Task: estimate the DFT (r2SCAN) result for BaSrNH (space group Cm, monoclinic) (+2% biaxial strain in the (010) plane).
Answer: theoretical band gap 2.17 eV

Task: estimate the r2SCAN+D3(BJ) result for C<sub>5</sub>H<sub>3</sub>I<sub>2</sub>N (space group Fmm2, orthorhombic).
Answer: atomic volume 16.1 Å³ per atom
In the lab, it shows a volume of 16.30 Å³/atom (148 K, diffraction).